SCAN+rVV10 predicts that ordered Sn0.5Ge0.5Se (C2) has a formation energy of -0.27 eV atom⁻¹.
rVV10 gives C32H16O6 (P21/c) (at 2 GPa) (remark: without LO-TO splitting) a highest phonon wavenumber at q = 0 (without LO–TO splitting) of 3160 cm⁻¹.
HISS predicts that C4H8N2S2 (C2/c) has a computed direct gap Eg,dir of 5.859 eV and a hole effective mass mh* harmonically averaged over directions of 3.789 m0.
rev-vdW-DF2 predicts that hafnium titanium selenide (Hf2TiSe6) (C2/m) (-0.5% uniaxial strain along [010]) has an electronic DOS in a window of about ±0.2 eV centered on the Fermi energy of 0.162 states/eV per atom, an E(ε) − E(0) of 0.226 meV atom⁻¹ and a uniaxial stress (+ tensile, − compressive) of -0.502 GPa.
r2SCANh predicts that C5H10N2Te2 (C2/c) (at 2 GPa) has a computed band gap of 1.95 eV.
r2SCAN predicts that ordered Mg0.25Cd0.75Te (Pm-3m) has a lattice parameter a of 6.058 Å, a density ρ of 6.512 g/cm^3 and a mean nearest-neighbour distance of 3.029 Å.
r2SCAN gives TlMoOCl4 (C2) (+1% uniaxial strain along [001]) a maximum spin magnetic moment on a single atom of 0.851 μ_B.
HISS+SOC predicts that Pb3Cd2S5 (I4/mmm) has a computed direct gap Eg,dir of 0.822 eV and a hole effective mass mh* harmonically averaged over directions of 0.203 m0.
GFN1-xTB (tight binding) gives B2PAs (I-42d) an elastic constant C33 of 294.2 GPa, an elastic constant C44 of 156.2 GPa, a VRH Poisson's ratio of 0.172, a HV (empirical estimate) of 19.91 GPa, a longitudinal wave velocity of the polycrystalline aggregate of 8.869 km s⁻¹ and a transverse sound velocity vt of the polycrystalline aggregate of 5.581 km s⁻¹.
HSE06 predicts that LaTeSe2O (P4/nmm) (remark: doubtful: it includes the strain energy of another functional's geometry) has a formation energy of -1.66 eV atom⁻¹.
In the lab, P (Cmce) shows an exciton binding of 0.0097 eV (at 12 K, by infrared magneto-reflection, on a single crystal). In the lab, unstrained P (I-43m) shows a refractive index of 2.1442 (at 589 nm, isotropic form). HSE06+BSE gives P (elemental phosphorus) (R-3m) (+1.2% uniaxial strain along [0001]) an Eb^exc of the direct-exciton ground state of 0.837 eV, a lowest dipole-allowed exciton energy of 3.574 eV and a n(589 nm) with excitonic effects of 2.341.
r2SCANh gives Mg2HgZnTe4 (R3m) a computed direct gap Eg,dir of 1.625 eV.
rVV10 gives C10H24P2O4 (C2/m) a mean bond length between the P site and its 3 nearest neighbours of 1.436 Å.
r2SCAN gives ordered CoNiGe0.5Si0.5 (P4/mmm) (on the lattice of Ni2Pd2GeSi) a computed band gap of 0.00 eV.
r2SCAN gives Rb2GeSb2 (Ibam) a formation energy of -0.43 eV atom⁻¹.
HSE06 predicts that calcium scandium sulfide (Ca2Sc3S6) (C2/m) has a formation energy of -2.22 eV atom⁻¹.
r2SCAN gives potassium titanium telluride (KTiTe2) (R3m) (on the lattice of KZrTe2) (remark: doubtful: the cells may be in different spin or electronic states, so their differences needn't come from the stated change) an elastic constant C44 of 15.67 GPa.
r2SCAN predicts that MgIn2Se2Te2 (C2) has a Debye temperature (elastic) of 179.9 K.
PBEsol+U predicts that Tb3Ga5O12 (Ia-3d) has a magnetic moment of 0.90 μ_B/atom.
PET-OMAD-S (machine-learned potential) gives Nb4W2Mo3 (P-3m1) an elastic constant C44 of 82.67 GPa, a VRH Poisson's ratio of 0.349, a longitudinal wave velocity of the polycrystalline aggregate of 5.173 km s⁻¹, a transverse sound velocity vt of the polycrystalline aggregate of 2.491 km s⁻¹ and a Debye temperature (elastic) of 328.6 K.
r2SCAN predicts that titanium platinum nickel silicide (Ti2PtNiSi2) (R3m) (-1.2% uniaxial strain along [11-20]) has a mean strain normal to the load axis of 0.348 %.
In the lab, CaFe4Sb12 (Im-3) shows a = 9.156 Å (powder X-ray diffraction). PBEsol predicts that calcium iron antimonide (CaFe4Sb12) (Im-3) (no spin) has a lattice parameter a of 9.057 Å, a density ρ of 7.709 g/cm^3 and a mean nearest-neighbour distance of 2.565 Å.
r2SCAN predicts that the Mn-Co-Pt-Ni compound Mn3Co2PtNi2 (Fmm2) (+1.2% biaxial strain in the (001) plane) (remark: doubtful: it relaxed to a cell whose proportions differ from the given one's by over 8%) has a magnetic moment of 0.00 μ_B/atom.
PBEsol predicts that Fe3Pt (Immm) (remark: without LO-TO splitting) has a highest phonon wavenumber at q = 0 (without LO–TO splitting) of 282 cm⁻¹.